Simulation summary

CsMgAgSe2 (Cmme, no. 67) / HSE06 / theoretical band gap 3.07 eV
WMo3SSe7 (P3m1, no. 156), under 6 GPa pressure / GW (G0W0@r2SCAN) / theoretical band gap 0.76 eV
RuCo2Ni2 (R-3m, no. 166), +1.6% equibiaxial strain in (0001) / LDA / theoretical band gap 0.00 eV
TaNb2Mn (Immm, no. 71) / HSE06 / theoretical band gap 0.00 eV
IrAu3 (I4/mmm, no. 139) / HSE03 / theoretical band gap 0.00 eV
MnFe2Rh (I4/mmm) / BEEF-vdW (remark: doubtful: it relaxed to a cell whose proportions differ from the given one's by over 8%) / theoretical band gap 0.00 eV
Sc3SbGa4O12 (P2, no. 3) / PBEsol / theoretical band gap 2.50 eV
LaNi2As2 (P-3m1, no. 164), lattice fixed to that of SrNi2As2 / HSE06 / theoretical band gap 0.00 eV
SiC (Imm2), -0.8% biaxial strain in the (100) plane / LC-ωPBE / theoretical band gap 6.40 eV [measured: unstrained SiC (2H, P63mc): band gap = 3.2 eV]
RbBeBr2Cl (Cmc21) / evGW@r2SCAN / theoretical band gap 7.92 eV
Na2LiTlI4 (Cmmm, no. 65), -0.5% equibiaxial strain in (010) / RS-DDH / theoretical band gap 4.20 eV
Pb2Sb2O7 (C2/m, no. 12) / r2SCAN / theoretical band gap 2.02 eV
alpha-RbN3 (I4/mcm) / LDA / theoretical band gap 4.11 eV
Ti3W3Al2C4 (P3m1, no. 156) / TPSS / theoretical band gap 0.00 eV
Mo2GaC MAX phase (P63/mmc), -1% biaxial strain in the (0001) plane / PBEsol / theoretical band gap 0.00 eV [measured: unstrained Mo2GaC (P63/mmc): band gap = 0 eV (a metal, no gap)]
In4As2PSb (I-4, no. 82), +1% equibiaxial strain in (001) / PBEsol / theoretical band gap 0.00 eV